[DFT (PBEsol)] cubic CuRh2O4: energy of formation = -0.7 eV/atom
[DFT (PBE)] monoclinic MnHg2Te3 [Cm, #8], +1.5% shear strain between [010] and [001]: largest spin moment on one atom = 4.702 μB, energy relative to the unstrained cell = 0.261 meV/atom, shear stress = 0.156 GPa
[SevenNet-0 (machine-learned potential)] orthorhombic InB3N4 [Pmm2, #25] (remark: doubtful: it includes the strain energy of another functional's geometry): energy of formation = -0.2 eV/atom
[DFT (PBEsol)] trigonal HfZrNbN3 [P3m1, #156], +4.5% uniaxial strain along [0001]: lattice constant a = 3.118 Å, lattice constant c = 8.111 Å, density = 9.836 g/cm³, mean distance to the nearest neighbour = 2.234 Å, shortest distance from N to its first shell of neighbours = 2.223 Å, longest distance from N to its first shell of neighbours = 2.304 Å
[RPBE] emplectite CuBiS2, +2.4% biaxial strain in the (001) plane: hole mass (harmonic mean over directions) = 2.570 m_e, energy relative to the unstrained cell = 4.812 meV/atom, mean in-plane stress, positive in tension = 1.282 GPa
[DFT (PBE)] trigonal CdHg4S5 [P3m1, #156] (remark: doubtful: it includes the strain energy of another functional's geometry): energy of formation = -0.3 eV/atom
[DFT (PBEsol)] monoclinic Y2TaNbO8 [C2, #5], -1.5% uniaxial strain along [001]: volume = 12 Å³/atom
[PET-MAD-S 1.6+D3(BJ) (machine-learned potential)] rhombohedral GeSiC2 [R3m, #160], at 4 GPa: volume = 12 Å³/atom
[r2SCAN meta-GGA] trigonal WMoN2 [P3m1, #156], +1% biaxial strain in the (0001) plane: density of states within about 0.4 eV of the Fermi level = 0.367 states/eV per atom, energy relative to the unstrained cell = 4.590 meV/atom, mean in-plane stress, positive in tension = 7.389 GPa
[PET-OMAD-S (machine-learned potential)] trigonal B3PAsSb [P3m1, #156]: elastic constant C44 = 84.35 GPa, Poisson's ratio (Hill average) = 0.210, Vickers hardness (empirical estimate) = 14.19 GPa, longitudinal speed of sound in a polycrystal = 7.120 km/s, transverse speed of sound in a polycrystal = 4.315 km/s, elastic Debye temperature = 585.5 K
[PBE+D3(BJ)] hexagonal WReSe4 [P-6m2, #187], at 2 GPa: lattice constant a = 3.234 Å, lattice constant c = 12.51 Å, density = 10.06 g/cm³, mean distance to the nearest neighbour = 2.525 Å, shortest distance from Re to its first shell of neighbours = 2.523 Å, longest distance from Re to its first shell of neighbours = 2.523 Å
[rev-vdW-DF2] WMoSTe3 [P3m1], -1.2% biaxial strain in the (0001) plane: volume = 23 Å³/atom
[r2SCAN meta-GGA] trigonal Ru4Pt [P-3m1, #164]: volume = 14 Å³/atom
[SevenNet-0 (machine-learned potential)] ZnHgSeTe [P3m1]: lowest optical phonon at the zone centre (negative if imaginary) = 32.55 cm⁻¹
[DFT (PBEsol)] rhombohedral Sc2CS [R3m, #160], on the lattice of In2CS: lowest optical phonon at the zone centre (negative if imaginary) = 67.13 cm⁻¹
[rigid-ion Morse (force field)] rhombohedral CuAlO2 [R3m, #160]: bulk modulus = 205 GPa; vs observed: CuAlO2 (R-3m): bulk modulus 200 GPa (high-pressure X-ray diffraction)
[HSEsol] tetragonal NaMnVF6 [P42nm, #102]: net moment = 0.8 μB/atom
[MACE-MPA-0 (machine-learned potential)] orthorhombic Y2BiTaO7 [Imma, #74]: energy of formation = -3.0 eV/atom
[SCAN] monoclinic Cd5Pb3Te8 [Cm, #8]: mean electron mass = 0.23 m_e
[PBE+D3(BJ)] BiAsSb6Se12 [Pm], +0.5% biaxial strain in the (001) plane: lattice constant a = 6.996 Å, lattice constant b = 4.025 Å, lattice constant c = 18.72 Å, density = 6.231 g/cm³, mean distance to the nearest neighbour = 2.793 Å, shortest distance from Bi to its first shell of neighbours = 2.897 Å
[SCAN] WCoCuAl [Pmm2] (remark: doubtful: it includes the strain energy of another functional's geometry): energy of formation = 0.1 eV/atom
[DFT (PBEsol)] trigonal GaAlN2 [P3m1, #156], -0.5% biaxial strain in the (0001) plane: mean electron mass = 0.23 m_e
[DFT (PBEsol)] orthorhombic Sn3SSe2 [Immm, #71], on the lattice of Pb3SSe2: mean distance to the nearest neighbour = 2.986 Å, mean distance from the Sn site to its 6 nearest neighbours = 3.015 Å
[PBE+D3(BJ)] rhombohedral Al2SeS [R3m, #160]: volume = 23 Å³/atom
[DFT-LDA] tetragonal Fe4Pt5Ni7 [P-4m2, #115], +4.5% shear strain between [100] and [001]: net moment = 1.1 μB/atom
[DFT (PBEsol)] L12 Pd3Fe [Pm-3m]: lowest optical phonon at the zone centre (negative if imaginary) = 135.3 cm⁻¹
[DFT (PBEsol)] InAl2As3 [C222]: volume = 24 Å³/atom
[PBE+D3] AuSbSSe [R3m], at 1 GPa: mean electron mass = 0.24 m_e
[r2SCAN+SOC] Hg2SSe [R-3m]: density of states within about 0.2 eV of the Fermi level = 0.462 states/eV per atom, mean Fermi velocity = 4.640 10⁵ m/s
[DFT (PBE)] cubic Sr2Ta2O7 [Fd-3m, #227], on the lattice of Ca2Ta2O7: mean distance to the nearest neighbour = 2.064 Å, mean distance from the Sr site to its 2 nearest neighbours = 2.280 Å
[PET-OMat-S (machine-learned potential)] tetragonal CeAl4 [I4/mmm, #139]: volume = 20 Å³/atom
[DFT (PBEsol)] monoclinic HfCoSiGe [Pm, #6]: mean distance from the Co site to its 7 nearest neighbours = 2.450 Å